Simulation summary

| compound | symmetry | system | functional | remark | result | expt. |
|---|---|---|---|---|---|---|
| cryolite-type sodium hexafluoronickelate(III) | - | - | r2SCAN meta-GGA | - | ρ 3.39 g/cm^3; decomposition energy ΔE_d (compound minus competing phases) -5 meV/atom; cohesive energy (E_coh) 3.95 eV per atom | - |
| Mg2Mo3Na3O8 | No. 199 | - | r²SCAN+U | - | stabilisation energy of the lowest-energy order found (collinear or non-collinear) with respect to the candidate's own magnetic order 0.0 meV per magnetic atom; energy lowering due to spin noncollinearity with the structure frozen 11.0 meV per magnetic atom; stabilisation energy of non-collinear magnetic order with respect to the lowest-energy collinear order 0.0 meV per magnetic atom; stabilisation energy of non-coplanar magnetic order with respect to the lowest-energy planar or collinear order 0.0 meV per magnetic atom; ΔE = E(FM) − E(lowest order, noncollinear included) 115 meV per magnetic atom; magnetization allowing for noncollinear spins 0.00 T | - |
| BaFe2GeSe6 | No. 2 | - | r2SCAN meta-GGA | - | ρ 4.80 g/cm^3; decomposition energy ΔE_d (compound minus competing phases) 75 meV/atom; cohesive energy (E_coh) 3.79 eV per atom | - |
| BaN2Sn | No. 129 | - | r2SCAN meta-GGA | - | volume 18 Å^3/atom | - |
| MgO4Sc2 | No. 36 | - | a learned potential | - | ΔE from this crystal to the lowest-energy alternative found by structure search (both optimized with a machine-learned interatomic potential) -39 meV/atom | - |
| Al6Ni2O11 | No. 2 | - | r²SCAN+U | - | maximum atomic magnetic moment μ_max 1.68 Bohr magnetons; μ_0M_s 0.00 T; energy advantage of parallel spin alignment over the best alternative arrangement -5 meV per magnetic atom | - |
| AlMn3V2 | No. 164 | - | r2SCAN meta-GGA | - | volume 14 Å^3/atom | - |
| Zn5O4 | P3m1 | - | r2SCAN meta-GGA | - | formation enthalpy -1.4 eV per atom | - |
| MnTaNb2S6 | P1 | - | r²SCAN+rVV10 | - | formation enthalpy -1.2 eV per atom | - |
| bismuth zinc titanate | No. 146 | - | r²SCAN+D4 | - | formation enthalpy -2.0 eV per atom | - |
| manganese mononitride | No. 194 | - | r2SCAN meta-GGA | - | ρ 6.20 g/cm^3; decomposition energy ΔE_d (compound minus competing phases) 126 meV/atom; cohesive energy (E_coh) 4.47 eV per atom; Fermi-level density of states 0.38 per eV per atom | - |
| Si2Tl5 | No. 164 | - | r2SCAN meta-GGA | - | magnetic moment per atom 0.0 Bohr magnetons per atom | - |
| AgBi2RbSn | No. 164 | - | r2SCAN meta-GGA | - | volume 36 Å^3/atom | - |
| Tl2MoO6 | P321 | - | r2SCAN meta-GGA | - | calculated smallest direct band-gap energy E_g,dir 1.68 eV | - |
| Cu3ScO3 | C2221 | - | r2SCAN meta-GGA | - | magnetic moment per atom 0.0 Bohr magnetons per atom | - |
| GeSc2 | No. 189 | - | r2SCAN meta-GGA | - | ρ 4.33 g/cm^3; decomposition energy ΔE_d (compound minus competing phases) 33 meV/atom; cohesive energy (E_coh) 4.76 eV per atom; Fermi-level density of states 0.41 per eV per atom | - |
| MnN4VZn3 | No. 1 | - | r2SCAN meta-GGA | - | volume 12 Å^3/atom | - |
| CoFeMn2 | No. 12 | - | r2SCAN meta-GGA | - | volume 12 Å^3/atom | - |
| HgInTe2 | No. 166 | - | r²SCAN+rVV10 | - | volume 28 Å^3/atom | - |
| Cr2Li2Se5Sr | No. 194 | - | r2SCAN meta-GGA | - | volume 22 Å^3/atom | - |
| Ge6Rh7Y4 | No. 65 | - | r2SCAN meta-GGA | - | bulk modulus 141 GPa | - |
| MgO4Y2 | No. 36 | - | r2SCAN meta-GGA | - | ρ 5.07 g/cm^3; decomposition energy ΔE_d (compound minus competing phases) 127 meV/atom; cohesive energy (E_coh) 6.53 eV per atom | - |
| O4SnTa | No. 15 | compare: mixture | BEEF-vdW against the same mixture relaxed again | - | BEEF-vdW energy relative to the mixture of competing phases 1 meV/atom | - |
| BaHfLa3O12ScY2(010) surface | No. 2 | - | r2SCAN meta-GGA | - | E_surf 1.2 J m⁻² | - |
| Br4KTl | No. 52 | - | r²SCAN+rVV10 | - | volume 35 Å^3/atom | - |
| bismuth antimonide | No. 62 | - | r2SCAN meta-GGA | - | bulk modulus 21 GPa | - |
| low-temperature trivanadium pentoxide | - | - | r²SCAN+U | - | volume 10 Å^3/atom | volume = 10.24 Å³/atom (diffraction) |
| La3PdAlS7 | P63 | double counting: following, bands: pbesol, kelvin: 600 | PBEsol+DMFT at 600 K | - | relative spectral weight of the magnetic ions at the poorer edge of that gap 0.00 % | - |
| Al2Co2Ge2Mn2Sr | No. 107 | - | r2SCAN meta-GGA | not an altermagnet, but too close in energy to one to be ranked | transport spin polarization for the optimal current direction 0.00 %; maximum altermagnetic splitting ΔE_max 0.00 eV; avg. altermagnetic splitting ΔE_avg 0.000 eV | - |
| Al2Ga2Mn3 | No. 12 | - | r2SCAN meta-GGA | - | magnetic moment per atom 0.0 Bohr magnetons per atom | - |
| chalcopyrite AsGa2Sb | - | - | HSE06 hybrid DFT | - | calculated smallest direct band-gap energy E_g,dir 1.07 eV | GaAs0.5Sb0.5 (alloy, F-43m): band gap = 0.81 eV |
| Ga2RuO5 | P-1 | - | r2SCAN meta-GGA | - | ρ 6.01 g/cm^3; cohesive energy (E_coh) 4.93 eV per atom | - |